Computed values

## In$_2$Zn$_2$CdO$_6$ (space group R3m, #160), biaxial ε$_∥$ = +3%, (11$\bar{2}$0) plane
hybrid DFT (HSE06) results
calculated smallest direct gap: 1.842 eV
mean in-plane stress, positive in tension: 5.604 GPa

## BaSeSO$_6$ (space group R3, #146)
r²SCAN+D3(BJ) results
formation energy: -1.58 eV/atom

## BaPdAlSi2 (space group I4mm)
hybrid DFT (HSE06) results
bulk modulus: 76 GPa

## CdBeSe$_2$ (space group Pmc2$_1$, #26)
DFT (PBEsol) results
hole mass (harmonic mean over directions): 0.360 m_e
shear modulus (Hill average): 26.95 GPa
Young's modulus (Hill average): 70.73 GPa
Poisson's ratio (Hill average): 0.312
longitudinal speed of sound in a polycrystal: 4.314 km/s

## TiPt5P (space group P4/mmm)
r²SCAN-L results
formation energy: -0.64 eV/atom

## Mo$_2$ZrTaP$_4$ (space group Amm2, #38)
DFT (PBEsol) results
resistivity at 300 K: 29.4 μΩ cm

## ordered Cd$_{0.75}$Zn$_{0.25}$Pt (space group I4/mmm, #139)
hybrid DFT (HSE06) results
remark: without LO-TO splitting
highest zone-center phonon: 187 cm-1

## AlAuHf (space group F$\bar{4}$3m, #216)
DFT (r2SCAN) results
hole mass (harmonic mean over directions): 0.940 m_e

## AlNiPtLa (space group R3m, #160)
HISS+SOC results
calculated band gap: 0.00 eV

## 9R-barium ruthenium trioxide (space group R$\bar{3}$m, #166), [1$\bar{1}$00]–[11$\bar{2}$0] shear strain: +1.8%
DFT (PBEsol) results
calculated band gap: 0.00 eV

## ordered Cs$_{0.75}$Rb$_{0.25}$PbI$_3$ (space group Pm, #6)
DFT (PBEsol) results
bulk modulus: 13 GPa

## LaSbAs (space group P$\bar{6}$m2, #187)
DFT (PBEsol) results
resistivity times mean free path, ρλ (along c): 15.89 10⁻¹⁶ Ω m²

## ordered PtBr$_{2.5}$Cl$_{0.5}$I (space group Cm, #8)
DFT-LDA results
remark: doubtful: it includes the strain energy of another functional's geometry
energy of mixing from PtCl3I and PtBr3I in the C2/m structure: 4.466 meV/atom

## WTaN$_2$ (space group Pmn2$_1$, #31)
HSE12s+SOC results
density of states within about 0.2 eV of the Fermi level: 0.402 states/eV per atom

## AlGaO$_3$ (space group R32, #155)
MS1 results
calculated smallest direct gap: 4.733 eV
experiment: AlGaO3 (alloy, R-3c): band gap 6.45 eV (film, XPS energy-loss onset)

## Cu$_3$Rh$_2$ (space group R$\bar{3}$m, #166)
optB88-vdW results
formation energy: 0.23 eV/atom

## BAl$_3$P$_3$As (space group Pmm2, #25)
DFT (r2SCAN) results
hole mass (harmonic mean over directions): 0.328 m_e
shear modulus (Hill average): 58.45 GPa
Young's modulus (Hill average): 146.1 GPa
Poisson's ratio (Hill average): 0.250
Vickers hardness (empirical estimate): 8.826 GPa

## ZrNbGe$_2$As$_2$ (space group P4mm, #99)
optB88-vdW results
lowest optical phonon at the zone centre (negative if imaginary): 96.27 cm⁻¹

## Sr3CaSe8 (space group P2), +2.4% uniaxial strain along [001]
hybrid DFT (HSE06) results
lattice constant a: 8.731 Å
lattice constant b: 4.652 Å
lattice constant c: 9.484 Å
density: 4.510 g/cm³
mean distance to the nearest neighbour: 2.656 Å
shortest distance from Se to its first shell of neighbours: 2.409 Å

## MnVRb$_2$F$_6$ (space group Fm$\bar{3}$m, #225)
LAK results
magnetic moment: 0.20 μB/atom

## MnSrCs$_2$I$_2$Br$_4$ (space group I4/mmm, #139)
DFT (PBEsol) results
volume: 37.7 Å³/atom

## alpha-aluminium trifluoride (space group R$\bar{3}$c, #167)
vdW-DF results
formation energy: -3.85 eV/atom
experiment: formation enthalpy -1504.1 kJ/mol (hexagonal, 298 K)

## AgPdY$_2$ (space group P4/mmm, #123), (110) biaxial strain, ε$_∥$ = +2%, ε$_⊥$ = 0
DFT-LDA results
remark: doubtful
mean Fermi velocity: 4.593 10⁵ m/s
energy relative to the unstrained cell: 10.14 meV/atom

## Ru$_3$W$_5$ (space group P4/mmm, #123)
r²SCAN+SOC results
density of states within about 0.2 eV of the Fermi level: 1.232 states/eV per atom

## KScO2 (space group P63/mmc)
DFT (PBEsol) results
remark: doubtful: two programs disagree under PBEsol
birefringence (extraordinary less ordinary index): -0.177

## C$_2$ClNO (space group P$\bar{1}$, #2), under 1.5 GPa pressure
rVV10 results
lowest optical phonon at the zone centre (negative if imaginary): 77.59 cm⁻¹

## InBiSr$_2$S$_5$ (space group Cmc2$_1$, #36)
PET-OMat-S+D3(BJ) (machine-learned potential) results
shear modulus (Hill average): 24.52 GPa
Young's modulus (Hill average): 62.66 GPa
highest zone-centre vibration of the computed cell: 351.8 cm⁻¹
Poisson's ratio (Hill average): 0.278
longitudinal speed of sound in a polycrystal: 4.012 km/s
transverse speed of sound in a polycrystal: 2.225 km/s

## Au$_6$PdCd (space group I4/mmm, #139)
MS0 results
formation energy: -0.13 eV/atom

## InZn$_2$Mg$_4$ (space group R$\bar{3}$m, #166), at the lattice parameters of Mg$_4$Au$_2$In
HSEsol results
remark: doubtful: the k-mesh, or the interpolation on it, may be too coarse
density of states within about 0.2 eV of the Fermi level: 0.327 states/eV per atom

## ordered NiMo$_{0.5}$W$_{0.5}$Ge$_2$Si$_2$ (space group C222, #21), at the lattice parameters of Ti$_2$MoWGe$_4$Si$_4$
DFT (r2SCAN) results
remark: doubtful: the cells may differ in a second way, such as a distortion that only some of them made, so their differences needn't come from the stated change; without LO-TO splitting
highest zone-center phonon: 331 cm-1

## low-cristobalite aluminium orthophosphate
DFT (PBEsol) results
volume: 15.2 Å³/atom
experiment: AlPO4 (P3221): volume 12.88 Å³/atom (298 K, diffraction)

## ordered MgGe$_{0.5}$Si$_{0.5}$P$_2$ (space group I$\bar{4}$, #82)
DFT (r2SCAN) results
lowest optical phonon at the zone centre (negative if imaginary): 124.0 cm⁻¹
mean electronic relative permittivity: 8.075
long-wavelength refractive index (mean over directions): 2.842